Computed values

HSE12s predicts that CuAgRuCo (#25) (remark: doubtful: it relaxed to a cell whose proportions differ from the given one's by over 8%) has a volume of 14.7 Å³ per atom. PET-OMat-S (machine-learned potential) gives Co12La (#139) a bulk modulus of 141 GPa. HSE gives MgMnSTe (P4/mmm) (remark: not the ground state) a magnetic moment of 1.24 μB per atom. GGA-PBEsol predicts that AlIn4As5 (#8) (biaxially strained by +0.75% in the (100) plane) has an energy relative to the unstrained cell of 0.995 meV/atom and a mean in-plane stress, positive in tension of 0.792 GPa. r²SCAN predicts that AlNiMnNb (#216) has a density of states within about 0.2 eV of the Fermi level of 0.766 states/eV per atom, a mean Fermi velocity of 2.863 10⁵ m/s, a shear modulus (Hill average) of 80.54 GPa, a Young's modulus (Hill average) of 213.4 GPa, an elastic constant C11 of 264.1 GPa and an elastic constant C12 of 172.2 GPa. PET-MAD-S 1.6 (machine-learned potential) gives Hg6Cu (R-3m) (remark: without LO-TO splitting) a highest zone-center phonon of 121 cm⁻¹. r2SCANh predicts that gamma-UNa2F6 has a theoretical band gap of 2.57 eV. GGA-PBEsol gives Pd3Zn (Cmmm) a volume of 14.2 Å³ per atom. PBEsol+DMFT gives Al2RhNi (#225) a largest lasting moment of a d shell in the paramagnet of 0.097 μB, a largest instantaneous moment of a d shell of 1.088 μB and a mass enhancement of the quasiparticles of 1.184. mBJ gives HfAg3F7 (#8) a theoretical smallest direct gap of 3.821 eV. HSE06+D3 gives C8H4N2 (#14) (P = 4.5 GPa) a theoretical band gap of 3.69 eV. HSE predicts that ZrHfSc6Mg4 (#139) (biaxially strained by -2% in the (001) plane) (remark: doubtful) has an energy relative to the unstrained cell of 3.531 meV/atom. PET-OMAD-S+D3(BJ) (machine-learned potential) predicts that C4H6S2 (#14) has a volume of 10.5 Å³ per atom. vdW-DF-cx predicts that SnS2 (#166) has a volume of 23.3 Å³ per atom. r²SCAN predicts that Ti6C5S (C2/m) (at 3 GPa) has a lattice constant a of 5.434 Å, a lattice constant b of 9.394 Å, a lattice constant c of 5.411 Å, a density of 4.844 g/cm³, a mean distance to the nearest neighbour of 2.120 Å and a shortest distance from Ti to its first shell of neighbours of 2.068 Å. rVV10 gives Pt2NbSnSe8 (#10) a lowest optical phonon at the zone centre (negative if imaginary) of -88.17 cm⁻¹. GGA-PBEsol predicts that D019 Fe3Ge (P63/mmc) (-2.4% biaxial strain in the (0001) plane) has a volume of 11.1 Å³ per atom. Experimentally, unstrained Fe3Ge (P63/mmc) has a volume of 12.21 Å³/atom (diffraction). PET-MAD-S 1.6 (machine-learned potential) predicts that UCdO4 (Cmmm) (+2.4% uniaxial strain along [001], other dimensions held) has an energy relative to the unstrained cell of 8.499 meV/atom and a uniaxial stress, positive in tension of 7.644 GPa. GGA-PBEsol gives Al3CuPr (#107) a magnetic moment of 0.42 μB per atom. MS1 gives Zr3MgN (#221) a volume of 18.4 Å³ per atom. PET-MAD-S 1.6 (machine-learned potential) gives vacancy-ordered double perovskite SnK2Cl6 (#225) a formation energy of -1.73 eV per atom. When it is measured, the formation enthalpy is -1477 kJ/mol, or -1.7009 eV/atom (298 K). HSE predicts that GaScRbF7 (#71) (remark: doubtful: it includes the strain energy of another functional's geometry) has an energy relative to the Amm2 order of -12.89 meV/atom. GGA-PBEsol gives Cu4AuY (#216) a shear modulus (Hill average) of 43.89 GPa, a Young's modulus (Hill average) of 119.0 GPa, an elastic constant C11 of 196.4 GPa, an elastic constant C12 of 107.3 GPa, an elastic constant C44 of 43.45 GPa and a Poisson's ratio (Hill average) of 0.355. MGGAC gives W2CoNi2Si4 (P3m1) a density of states within about 0.2 eV of the Fermi level of 0.283 states/eV per atom.